Simulation summary

According to DFT (r2SCAN), YSeF (space group C2/m) has a volume of 21 Å³ per atom. In experiments on YSeF (Pnma), the volume is 21.28 Å³/atom (diffraction).
At the DFT (LDA) level, zinc-blende CdSe shows a volume of 27 Å³ per atom. In experiments on CdSe (P63mc), the volume is 28.05 Å³/atom (diffraction).
At the DFT (LDA) level, intermetallic ScNi (space group Pm$\bar{3}$m) shows a volume of 15 Å³ per atom. When ScNi (Pm-3m) is measured, the volume is 15.94 Å³/atom (diffraction).
According to DFT (PBEsol), intermetallic RuAgCu$_{2}$ (space group Pmm2) has a volume of 13 Å³ per atom.
At the DFT (PBEsol) level, ordered Rb$_{0.5}$Li$_{0.5}$HI$_{2}$ (space group I222) shows a volume of 33 Å³ per atom.
At the PET-OMat-S (machine-learned potential) level, intermetallic HfIrGa$_{5}$ (space group P4/mmm) shows a volume of 17 Å³ per atom.
At the GFN1-xTB (tight binding) level, beta-Sn (space group I4$_{1}$/amd) (-0.5% axial strain in the [001] direction) shows a volume of 22 Å³ per atom. Measurements on unstrained Sn (I41/amd) find a volume of 27.05 Å³/atom (diffraction).
At the DFT (PBEsol) level, cadmium copper silicide (CdCu$_{6}$Si) (space group P$\bar{6}$m2) shows a volume of 12 Å³ per atom.